Calculated properties

According to r2SCAN+U, NaV(SO4)2 [C2/m] (remark: the magnetic order is undecided) has a maximum local moment m_max of 1.57 Bohr magnetons, a spontaneous magnetization of 0.00 T and a min(E_non-FM) − E_FM of 0.0 meV per magnetic atom. According to r2SCAN+U, CrMnO₃ [Cc] has a crystal density of 5.16 g cm⁻³. At the r2SCAN+U level, K2MnCl6 [Fm-3m] shows a volume of 25 Å^3/atom. In the lab, it shows a volume of 24.92 Å³/atom (diffraction). According to r2SCAN+rVV10, Pm2AsS [I41/amd] (remark: 4f moments left out) has a magnetic moment per atom of 0.0 Bohr magnetons per atom. At the r2SCAN+rVV10 level, Ag₂BaSiS₄ [I222] shows a magnetic moment per atom of 0.0 Bohr magnetons per atom. At the DFT-PBE level, Pd₂Mn₃LiSb₃ [I4̄m2] shows a volume of 20 Å^3/atom. At the hybrid DFT (HSE06) level, SrTh2GeSe3 [Cc] shows a calculated minimum direct band gap of 0.77 eV. According to r2SCAN+rVV10, RbTiI3 [Pnma] has a maximum local moment m_max of 1.55 Bohr magnetons, a spontaneous magnetization of 0.00 T and a min(E_non-FM) − E_FM of -110 meV per magnetic atom. At the evGW0 level, trilithium arsenide [Fm3̄m] shows a calculated band gap E_g of 2.3 eV. According to hybrid DFT (HSE06), silver bismuth sulphide [R3̄m] has a calculated minimum direct band gap of 1.83 eV. According to an independent-particle absorption spectrum (r2SCAN, shifted to HSE06's gap), SnLuNa₃O₅ [C2/m] (gap: HSE06, wavelength: 589, thickness: 500) has a calculated offset of the absorption edge above E_g of 0.14 eV, a variation of the optical absorption onset with polarisation of 0.06 eV, an absorption coefficient at 589 nm of 0.00 per μm, a theoretical maximum solar cell efficiency for a film 500 nm thick of 0.0 %, a refractive index n (λ = 589 nm) of 1.82 and a Δn at 589 nm of 0.074. At the DFT (r2SCAN) level, BeNi₂Co₂ [I4/mmm] shows a formation enthalpy of -0.2 eV atom⁻¹.